First-principles data

[DFT-LDA] 1T-NbSe2 (P-3m1), at 2 GPa: cell volume per atom = 20.0 A^3/atom [experiment: NbSe2 (P-6m2) at ambient pressure: volume 22.24 Å³/atom (diffraction)]
[r²SCAN] CsNaCdS2 (I-4m2): E_f = -1.16 eV/atom
[HSE06+D3(BJ)] GaCl (gallium(I) chloride) (Cmcm) (remark: doubtful: it relaxed to a cell whose proportions differ from the given one's by over 8%): calculated direct band gap = 1.618 eV
[optB86b-vdW] Ti4Ag (I4/mmm): cell volume per atom = 16.8 A^3/atom
[PET-OMAD-S (machine-learned potential)] ScZr2ZnCu2Al3 (Amm2): bulk modulus B_0 = 105 GPa
[r2SCAN+D3(BJ)] AlSCl (C2/m): cell volume per atom = 23.6 A^3/atom
[HSE] ordered In0.5Ga0.25Al0.25Sb (R3m): E_f = -0.23 eV/atom
[CAM-B3LYP] MgZn5S5Se (P3m1): calculated band gap = 5.58 eV